Calculated properties

Q: What does DFT-r2SCAN give for cubic CaTiO3?
A: The conduction-band effective mass is 0.58 m0.

Task: estimate the PET-OMat-S (machine-learned potential) result for ZrNb4N5 (I4/mmm, no. 139).
Answer: mean atomic volume 11.3 Å³ per atom

Q: What does PET-MAD-S 1.6 (machine-learned potential) give for ZrGe (Fm-3m, no. 225) (remark: without LO-TO splitting)?
A: The maximum zone-center phonon frequency (no LO-TO splitting) is 246 cm-1.

Q: What does MACE-MPA-0 (machine-learned potential) give for ordered SnS0.75Se0.25 (Cmmm, no. 65) (+2.25% equibiaxial strain in (001))?
A: The mean atomic volume is 26.4 Å³ per atom.

Q: What does DFT-PBEsol give for CaB3C3 (R3m, no. 160) (remark: without LO-TO splitting)?
A: The maximum zone-center phonon frequency (no LO-TO splitting) is 1227 cm-1.

Measurements on Si0.5Ge0.5 (diamond-type random alloy, Fd-3m) find a highest zone-centre phonon of 490 cm⁻¹ (film, 300 K, Raman scattering).
Q: What does DFT-PBE give for ordered Si0.5Ge0.5 (Cm, no. 8) (+1.6% equibiaxial strain in (010)) (remark: without LO-TO splitting)?
A: The maximum zone-center phonon frequency (no LO-TO splitting) is 454 cm-1.

Task: estimate the DFT-PBE result for Dion–Jacobson layered perovskite CsLaNb2O7 (uniaxially strained by +1% along [100]).
Answer: conduction-band effective mass 0.52 m0

Task: estimate the DFT-PBE result for FeNiGe2 (Pmc21, no. 26).
Answer: formation energy from the elements -0.18 eV/atom

Q: What does DFT-PBEsol give for Li2CdPb (Fm-3m, no. 225) (remark: without LO-TO splitting)?
A: The maximum zone-center phonon frequency (no LO-TO splitting) is 293 cm-1.

Q: What does vdW-DF2 give for Ba3TiO5 (I4/mcm, no. 140) (-0.5% equibiaxial strain in (110)) (remark: doubtful)?
A: The conduction-band effective mass is 1.58 m0.

Task: estimate the DFT-PBEsol result for YTiAl2O6 (R3, no. 146).
Answer: magnetization M 0.10 Bohr magnetons per atom

Q: What does DFT-PBEsol give for TaSi3CGe3 (Pmm2, no. 25)?
A: The electronic DOS in a window of about ±0.2 eV centered on the Fermi energy is 0.264 states/eV per atom.

Task: estimate the DFT-PBE result for ScCrSi3 (Cmmm, no. 65).
Answer: formation energy from the elements -0.25 eV/atom

Task: estimate the DFT-PBE result for TiAgAl2 (P4/mmm) (at 1.5 GPa).
Answer: calculated energy gap 0.00 eV

Q: What does WC give for Ti3VSi4 (Pmmm, no. 47)?
A: The electronic DOS in a window of about ±0.2 eV centered on the Fermi energy is 0.649 states/eV per atom.

Q: What does DFT-PBE give for beta-Si3N4 (+1.5% equibiaxial strain in (0001))?
A: The strain energy is 7.955 meV atom⁻¹ and the average in-plane stress (tensile positive) is 7.820 GPa.

Q: What does DFT-r2SCAN give for WTi3Si3Ge (Pm, no. 6)?
A: The lattice constant a is 4.893 angstrom, the b lattice parameter is 3.018 angstrom, the unit-cell parameter c is 8.146 angstrom, the crystal density is 6.686 g/cm3, the average nearest-neighbour interatomic distance is 2.616 angstrom and the β (conventional cell) is 90.16 degrees.

Task: estimate the DFT (LDA) result for rocksalt YSe (Fm-3m, no. 225).
Answer: electronic DOS in a window of about ±0.2 eV centered on the Fermi energy 0.459 states/eV per atom, Fermi-surface average of vF 9.092 10⁵ m/s, Voigt–Reuss–Hill shear modulus 39.50 GPa, isotropic Young's modulus in the Voigt–Reuss–Hill (VRH) scheme 104.2 GPa, elastic constant C11 242.5 GPa and elastic constant C12 22.45 GPa

Q: What does DFT-PBE give for Sc2GaN3 (P-3m1, no. 164) (at the lattice parameters of Sc2AlN3)?
A: The elastic constant C33 is 456.6 GPa, the elastic constant C44 is 102.5 GPa, the ν_VRH is 0.272, the isotropic aggregate VP is 8.722 km/s, the polycrystalline shear wave velocity is 4.884 km/s and the elastic Debye temperature θD is 739.4 K.

Q: What does r2SCAN+D3(BJ) give for LaPb3 (Pm-3m, no. 221) (at the lattice parameters of LaSn3) (remark: doubtful: the k-mesh, or the interpolation on it, may be too coarse)?
A: The electronic DOS in a window of about ±0.2 eV centered on the Fermi energy is 0.608 states/eV per atom and the Fermi-surface average of vF is 5.756 10⁵ m/s.

Q: What does HSE06@PBE give for AgLiSO4 (P63) (on the lattice of KLiSO4)?
A: The calculated energy gap is 4.43 eV.

When unstrained TlBiS2 (R-3m) is measured, the volume is 26.59 Å³/atom (295 K, diffraction).
Task: estimate the DFT-PBE result for TlBiS2 (R-3m) (-0.75% biaxial strain in the (0001) plane).
Answer: mean atomic volume 27.6 Å³ per atom

Q: What does DFT-PBE give for Sc2Co17B3 (R-3m)?
A: The mean atomic volume is 11.5 Å³ per atom.

Task: estimate the DFT-PBE result for C15 MgZn2.
Answer: density of states at the Fermi level 0.249 states/eV per atom